First-principles data

## Cs8AlO4 (cesium aluminum oxide) (space group I4/mcm)
DFT (r2SCAN) results
calculated band gap: 0.00 eV

## Ca2MgN2 (calcium magnesium nitride) (space group P21/c)
hybrid DFT (HSE06) results
calculated band gap: 2.42 eV

## Sr3La2O6 (strontium lanthanum oxide) (space group C2/m)
DFT (r2SCAN) results
calculated band gap: 4.20 eV

## BaLa2ZnS5 (barium lanthanum zinc sulfide) (space group I4/mcm)
DFT (r2SCAN) results
calculated band gap: 1.86 eV

## NiPtO2 (space group R-3m)
DFT (r2SCAN) results
calculated band gap: 0.00 eV

## PrFeO4 (praseodymium iron oxide) (space group P21/c)
r²SCANh results
remark: 4f levels left out
calculated band gap: 1.48 eV

## Ruddlesden–Popper Ba3Zr2O7
an optimally tuned hybrid with spin-orbit coupling results
calculated band gap: 5.31 eV

## B3N2 (space group I-43d)
hybrid DFT (HSE06) results
calculated band gap: 2.51 eV

## SiS (silicon(II) sulfide) (space group Cmc21)
DD-RSH-CAM results
calculated band gap: 1.01 eV

## Ru2GeSi (space group P21)
hybrid DFT (HSE06) results
calculated band gap: 0.63 eV
observed: RuSi0.5Ge0.5 (alloy, P213): band gap = 0.2 eV (electrical transport)

## Li2CuTaSe4 (lithium copper tantalum selenide) (space group P-42m)
hybrid DFT (HSE06) results
calculated band gap: 2.85 eV

## AtI (astatine monoiodide) (space group Cmc21)
r²SCAN+D4 results
calculated band gap: 0.60 eV

## gamma-selenious anhydride
DD-RSH-CAM with spin-orbit coupling results
calculated band gap: 6.53 eV

## Co4Cr2O9 (cobalt chromium oxide) (space group P-3c1)
hybrid DFT (HSE06) results
calculated band gap: 3.61 eV

## CaMg2Bi2 (space group R-3m)
HSE06+D3 results
calculated band gap: 0.82 eV

## TaO(AsO4) (space group Pnma)
hybrid DFT (HSE06) results
calculated band gap: 4.78 eV

## LaMgIO6 (space group P312)
hybrid DFT (HSE06) results
calculated band gap: 4.99 eV

## CdCl2 (cadmium dichloride) (space group P-3m1)
HSE06+D3 results
calculated band gap: 4.99 eV
observed: CdCl2 (R-3m): band gap = 6.4 eV (single crystal, near-normal-incidence reflectance)

## CuBTe2 (space group I-42d)
hybrid DFT (HSE06) results
calculated band gap: 1.78 eV

## InAlF4 (indium aluminum fluoride) (space group Pmc21)
an optimally tuned hybrid with spin-orbit coupling results
calculated band gap: 4.52 eV

## K6MgCl8 (potassium magnesium chloride) (space group I4/mmm)
DFT (r2SCAN) results
calculated band gap: 5.27 eV

## MoO3 (space group P4mm)
hybrid DFT (HSE06) results
calculated band gap: 0.88 eV
observed: MoO3 (Pnma): optical gap = 3.05 eV

## PON (space group I212121)
hybrid DFT (HSE06) results
calculated band gap: 6.74 eV

## WMoSe2S2 (space group Pm)
hybrid DFT (HSE06) results
calculated band gap: 1.40 eV
observed: WMoSe2S2 (alloy, P63/mmc): optical gap = 1.74 eV (nanostructure, UV-Vis absorbance)

## YIrH6 (yttrium iridium hydride) (space group R-3m)
hybrid DFT (HSE06) results
calculated band gap: 2.86 eV

## MnSiN2 (manganese silicon nitride) (space group I-42d)
hybrid DFT (HSE06) results
calculated band gap: 3.44 eV
observed: MnSiN2 (Pna21): band gap = 3.5 eV (powder, diffuse reflectance)

## Sr4Ti4O11 (space group Amm2)
DFT (r2SCAN) results
calculated band gap: 0.00 eV

## Ra2GeO4 (space group Pnma)
DFT (r2SCAN) results
calculated band gap: 4.33 eV

## Cd2AsI (space group Pmc21)
HSE06+D3 results
calculated band gap: 1.76 eV

## La2GeS (space group I41/amd)
DFT (r2SCAN) results
calculated band gap: 0.00 eV

## CuCd2AlTe4 (copper cadmium aluminum telluride) (space group I-4)
DD-RSH-CAM with spin-orbit coupling results
calculated band gap: 1.94 eV

## La4PtSe3 (space group Cmmm)
r²SCAN+rVV10 results
calculated band gap: 0.00 eV